Computed values

beta-YDS [#12], +2% uniaxial strain along [001] by HSE06@PBE → computed lowest direct bandgap 6.700 eV
PtAgCuAl [#47] by PET-MAD-S 1.6 (machine-learned potential) → lowest Γ-point phonon frequency excluding acoustic modes (imaginary reported as negative) 86.97 cm-1
InGa2As3 [#44] by r²SCAN → volume 24.5 Å3/atom
calcium titanium oxide [#148] by GGA-PBEsol (remark: doubtful) → hole conductivity effective mass (directional harmonic mean) 2.052 m0
Ba2ZnTeO6 [#225], -1% biaxial strain in the (001) plane by HSE06@PBE → computed band gap Eg 2.40 eV [lab value: unstrained Ba2ZnTeO6 (12-layer polytype, R-3m): band gap 3.52 eV (powder, UV-visible absorption)]
Li2HgGeO4 [#20], +3% uniaxial strain along [010], other dimensions held by GGA-PBE → energy relative to the unstrained structure 3.990 meV/atom, tension-positive uniaxial stress 3.160 GPa
Mn2P2S3Se3 [#8] by LDA → ΔEf -0.36 eV per atom
Zr4S5Se3, 2D sheet by RPBE → EA 5.16 eV
Fe2Pt3Ni3 [C2/m], +1% biaxial strain in the (001) plane by GGA-PBE → net magnetization 1.07 μ_B/atom
rutile titania by BLYP → volume 11.0 Å3/atom [lab value: volume 10.39 Å³/atom (300 K, diffraction)]
TiWCN [P3] by GGA-PBE → volume 10.9 Å3/atom
Sc3BN4 [P3m1] by PET-OMat-S (machine-learned potential) → ΔEf -1.17 eV per atom
RuPt2NiGe4 [#6], -1.5% uniaxial strain along [010] by PET-OMat-S (machine-learned potential) → volume 15.7 Å3/atom
Pb2FeAsO6 [#225], at 5 GPa by GGA-PBEsol → net magnetization 0.50 μ_B/atom
Mo2SeTe3 [#156], +2% uniaxial strain along [11-20] by PBE+D3(BJ) → lattice parameter a 3.447 Å, unit-cell edge length c 13.40 Å, density ρ 7.777 g/cm³, mean nearest-neighbour distance 2.652 Å, minimum distance from Te to its nearest neighbors 2.701 Å, longest Te–neighbour distance in the first coordination sphere 2.727 Å
Cr2I2ClBr3, sheet by PBEsol+U → net magnetization 0.75 μ_B/atom
B1 sodium bromide by GGA-PBEsol → computed band gap Eg 4.08 eV [lab value: band gap 7.1 eV]
α-aluminium oxide by rigid-ion Morse (force field) → volume 8.3 Å3/atom [lab value: volume 8.47 Å³/atom (diffraction)]
AlB5N6 [#189] by PBE0 → computed band gap Eg 5.92 eV
YSc2InN4 [Pmm2], -1% biaxial strain in the (001) plane by PET-OMAD-S (machine-learned potential) → energy relative to the unstrained structure 3.005 meV/atom, average of the two in-plane principal stresses (tension taken as positive) -3.968 GPa
NbOs2 [#227] by GGA-PBE → D(E) averaged from about 0.2 eV below to about 0.2 eV above EF 1.005 states/eV per atom
HfTaNb2N4 [#10], at 10 GPa by GGA-PBE → computed band gap Eg 0.00 eV
Sc2InHf2N5 [#166], at 6 GPa by GGA-PBEsol (remark: doubtful: the gap is so narrow that the bands may be crossed or inverted) → computed lowest direct bandgap 0.674 eV
HgZnSeTe [#3], -1.5% biaxial strain in the (001) plane by GGA-PBEsol → longest Zn–neighbour distance in the first coordination sphere 2.782 Å, lattice strain perpendicular to the (001) planes 1.431 %
TiSi [Cmmm] by GGA-PBEsol → lattice parameter a 3.614 Å, b 4.132 Å, unit-cell edge length c 3.784 Å, density ρ 4.464 g/cm³, mean nearest-neighbour distance 2.616 Å, minimum distance from Ti to its nearest neighbors 2.616 Å [lab value: TiSi (Pnma): density 4.21 g/cm³ (X-ray)]
V2SeP [#187] by PET-OMat-S (machine-learned potential) (remark: without LO-TO splitting) → top zone-centre optical mode 364 cm-1
MgCdZn2O4 [#156], +1% uniaxial strain along [11-20] by HSE06@PBE → computed band gap Eg 1.92 eV
Cu2FeSnS4 [I-42m], +4.5% uniaxial strain along [110] by WC → D(E) averaged from about 0.2 eV below to about 0.2 eV above EF 0.376 states/eV per atom, spin polarisation of the electronic states near the Fermi level -57.77 %, highest spin magnetic moment among all atomic sites 3.100 μ_B
ScAu2 [I4/mmm] by GGA-PBE → D(E) averaged from about 0.2 eV below to about 0.2 eV above EF 0.373 states/eV per atom, mean magnitude of the group velocity on the Fermi surface 5.650 10⁵ m/s
NbW2MoSi8 [P2/m], +1% biaxial strain in the (010) plane by LDA → computed band gap Eg 0.00 eV
wurtzite AlN [P63mc] by rSCAN → volume 10.3 Å3/atom [lab value: volume 10.43 Å³/atom (diffraction)]
Nb6Co16Si7 G phase by GGA-PBE → lattice parameter a 11.19 Å [lab value: a = 11.251 Å (Th6Mn23 type (G phase))]